According to GGA-PBEsol, trigonal MgZnSSe (P3m1) (-1% (0001) biaxial strain) has a calculated VBM–CBM gap of 1.64 eV.
According to GGA-PBEsol, antifluorite Rb2S (Fm-3m) has a calculated VBM–CBM gap of 2.02 eV.
Experiment gives unstrained InP (F-43m) a band gap of 1.35 eV (300 K). At the mBJ level, zinc-blende InP (-1.2% strain applied along the [111] axis) shows a calculated VBM–CBM gap of 1.58 eV.
According to GGA-PBEsol, GaAlAs2 (P3m1) (+3.6% uniaxial strain along [0001], other dimensions held) has a calculated VBM–CBM gap of 0.49 eV.
At the HSE06@PBE level, Al2PSb (P3m1) (at 0.5 GPa) shows a calculated VBM–CBM gap of 0.91 eV.
In experiments on BaF2 (Fm-3m), the band gap is 10.6 eV. According to HSE06@PBE, cubic BaF2 (Fm-3m) has a calculated VBM–CBM gap of 8.96 eV.
When unstrained ZnO (P63mc) is measured, the band gap is 3.4 eV. According to GGA-PBE, B4 ZnO (+1% (0001) biaxial strain) has a calculated VBM–CBM gap of 0.81 eV.
According to r²SCAN, TiGeO4 (Cmmm) (on the lattice of SnGeO4) has a calculated VBM–CBM gap of 1.38 eV.
At the HSE06@PBE level, trigonal SrAs2O6 (P-31m) shows a calculated VBM–CBM gap of 5.31 eV.
Experimentally, AuGa2 (CaF2 type, Fm-3m) at ambient pressure has a band gap of 0 eV (a metal, no gap). According to GGA-PBEsol, AuGa2 (Fm-3m) (at 10 GPa) has a calculated VBM–CBM gap of 0.00 eV.
Experiment gives unstrained AlCu (body-centered orthorhombic) a band gap of 0 eV (metallic, no gap). At the r²SCAN level, orthorhombic AlCu (Pmmn) (constrained to the PtCu lattice) shows a calculated VBM–CBM gap of 0.00 eV.
When unstrained Ta2C (P-3m1) is measured, the band gap is 0 eV (a metal, no gap). At the GGA-PBEsol level, α-Ta2C (P-3m1) (-2.4% biaxial strain in the (0001) plane) shows a calculated VBM–CBM gap of 0.00 eV.
At the LDA level, cubic NbAu7 (Im-3m) shows a calculated VBM–CBM gap of 0.00 eV.
At the r²SCAN level, Nb2CP MAX phase shows a calculated VBM–CBM gap of 0.00 eV.
In experiments on BaTiO3 (tetragonal, P4mm) at ambient pressure, the band gap is 3.3 eV. At the HSE level, rhombohedral BaTiO3 (R3m) (at a pressure of 2.5 GPa) shows a calculated VBM–CBM gap of 3.57 eV.
Experiment gives unstrained SiC (3C, F-43m) a band gap of 2.36 eV (300 K). At the GFN1-xTB (tight binding) level, 3C-SiC (-1.2% strain applied along the [110] axis) shows a calculated VBM–CBM gap of 1.86 eV.
At the HSE06@PBE level, Rb4Cl3F (Pm-3m) shows a calculated VBM–CBM gap of 6.47 eV.
According to GGA-PBEsol, rhombohedral BAlN2 (R3m) has a calculated VBM–CBM gap of 2.77 eV.
According to GLLB-SC, cubic HgF2 (Fm-3m) has a calculated VBM–CBM gap of 3.12 eV.
According to GGA-PBEsol, half-Heusler TiCoSb (F-43m) has a calculated VBM–CBM gap of 1.09 eV.
At the r2SCAN+rVV10 level, cubic PtCu2Al (Fm-3m) (constrained to the ZrCu2Al lattice) shows a calculated VBM–CBM gap of 0.00 eV.
According to HSE06@PBE, trigonal In2AlN3 (P-3m1) has a calculated VBM–CBM gap of 2.15 eV.
According to WC, cubic ordered Hf0.25Zr0.75N (Pm-3m) has a calculated VBM–CBM gap of 0.00 eV.
When CuZn (Pm-3m) at ambient pressure is measured, the band gap is 0 eV (metallic, no gap). According to GGA-PBEsol, β′-CuZn (at a pressure of 12 GPa) has a calculated VBM–CBM gap of 0.00 eV.
According to GGA-PBEsol, SrZn2As2 (P-3m1) (on the lattice of SrZn2P2) has a calculated VBM–CBM gap of 0.52 eV.
In experiments on Hf (P63/mmc) at ambient pressure, the band gap is 0 eV (a metal, no gap). According to WC, hcp Hf (at a pressure of 6 GPa) has a calculated VBM–CBM gap of 0.00 eV.
Measurements on unstrained ScNiSb (F-43m) find a band gap of 0.38 eV (Arrhenius fit of resistivity). At the HSE level, cubic ScNiSb (F-43m) (constrained to the LuNiSb lattice) shows a calculated VBM–CBM gap of 0.39 eV.
According to revPBE, tetragonal HgZn2S3 (I-4m2) has a calculated VBM–CBM gap of 1.13 eV.
At the GW (G₀W₀@PBEsol) level, cubic Sr3MgO4 (Pm-3m) shows a calculated VBM–CBM gap of 3.63 eV.
At the HSE06@PBE level, chalcopyrite LiAlTe2 (constrained to the LiGaTe2 lattice) shows a calculated VBM–CBM gap of 2.97 eV.
As measured, unstrained C (graphite, P63/mmc) has a band gap of 0.0 eV (0 K). At the HSE level, graphite (C) (P6_3/mmc) (-1.2% (0001) biaxial strain) shows a calculated VBM–CBM gap of 0.00 eV.
According to GGA-PBEsol, tetragonal NaZnAs (P4/nmm) (constrained to the NaZnSb lattice) (remark: doubtful: the gap is so narrow that the bands may be crossed or inverted) has a calculated VBM–CBM gap of 0.03 eV.